r2SCAN run on Sc₅CN₄ in I4/m finished: cell volume per atom = 12 Å^3/atom
r2SCAN run on Zr5Sb3As in P63/mcm finished: cell volume per atom = 21 Å^3/atom
r2SCAN+rVV10 run on AgZn2InTe4 in I-4 finished: cell volume per atom = 31 Å^3/atom
r2SCAN+rVV10 run on strontium lanthanum aluminum oxide SrLaAl₃O₇ in Cmm2 finished: cell volume per atom = 13 Å^3/atom
r2SCAN run on hafnium titanium germanide HfTi₂Ge in Cmcm finished: cell volume per atom = 18 Å^3/atom
r2SCAN+rVV10 run on PtC6N4H12Cl2 in P-1 finished: cell volume per atom = 11 Å^3/atom [experimental value: volume 11.15 Å³/atom (100 K, diffraction)]
r2SCAN run on intermetallic Zr₆PtGa in Pm-3 finished: cell volume per atom = 20 Å^3/atom
vdW-DF-cx run on scandium selenide ScSe₃ in Cmcm finished: cell volume per atom = 21 Å^3/atom
r2SCAN+rVV10 run on calcium orthotellurate in R-3 finished: cell volume per atom = 14 Å^3/atom
r2SCAN run on hafnium titanium nitride HfTi₂N₃ in C2/m finished: cell volume per atom = 10 Å^3/atom
r2SCANh run on lithium calcium phosphide Li₄CaP₂ in R-3m finished: cell volume per atom = 17 Å^3/atom
r2SCAN run on Ag₂GeS₃ in Cmc2₁ finished: cell volume per atom = 22 Å^3/atom [experimental value: volume 22.06 Å³/atom (diffraction)]
r2SCAN+rVV10 run on Ag2BeSnTe4 in I-42m finished: cell volume per atom = 30 Å^3/atom
r2SCAN run on ordered Ge₀.₅Si₀.₅O₂ in I-4 finished: cell volume per atom = 15 Å^3/atom
r2SCAN run on holmium iron antimonide Ho₆FeSb₂ in P-62m finished: cell volume per atom = 27 Å^3/atom [experimental value: volume 26.04 Å³/atom (diffraction)]
r2SCANh run on Be₈Ge₈As₃P₁₂N in C2 finished: cell volume per atom = 17 Å^3/atom
r2SCAN+rVV10 run on GaGe₆Te₈ in R-3 finished: cell volume per atom = 30 Å^3/atom
r2SCAN run on CuAu6Zn2 in P42/mnm finished: cell volume per atom = 16 Å^3/atom
r2SCAN+rVV10 run on rubidium hafnium bromide RbHf₂Br₉ in P2/c finished: cell volume per atom = 32 Å^3/atom
r2SCAN run on potassium gadolinium palladium oxide KGdPdO₃ in C2/m finished: cell volume per atom = 15 Å^3/atom [experimental value: volume 15.04 Å³/atom (294 K, diffraction)]
r2SCAN run on lanthanum silicide La₃Si₂ in P4/mbm finished: cell volume per atom = 28 Å^3/atom
HSE06 run on bismuth tantalum oxide Bi₃TaO₇ in C222₁ finished: cell volume per atom = 15 Å^3/atom
r2SCAN+rVV10 run on Rb2Ca(CO3)2 in R-3m finished: cell volume per atom = 14 Å^3/atom
r2SCANh run on LiCuMg28Al2O32 in Cmmm finished: cell volume per atom = 9 Å^3/atom
r2SCAN+D4 run on ordered GeTe₀.₈₇₅S₀.₁₂₅ in P-1 finished: cell volume per atom = 28 Å^3/atom
r2SCAN run on intermetallic Ru₂Rh in Cmcm finished: cell volume per atom = 14 Å^3/atom
r2SCAN+rVV10 run on scandium telluride ScTe₄ in P4/mcc finished: cell volume per atom = 31 Å^3/atom
r2SCAN run on TiSi29N40 in Pm finished: cell volume per atom = 10 Å^3/atom
r2SCAN run on calcium tungsten boride CaW₅B₁₈ in P3m1 finished: cell volume per atom = 10 Å^3/atom
r2SCAN run on Tm3As2S in Immm finished: cell volume per atom = 22 Å^3/atom
r2SCAN+rVV10 run on Sc5AsTe5 in C2/m finished: cell volume per atom = 26 Å^3/atom
HSE06+D3 run on ordered Ga₀.₂₅Al₀.₇₅N in Pm finished: cell volume per atom = 10 Å^3/atom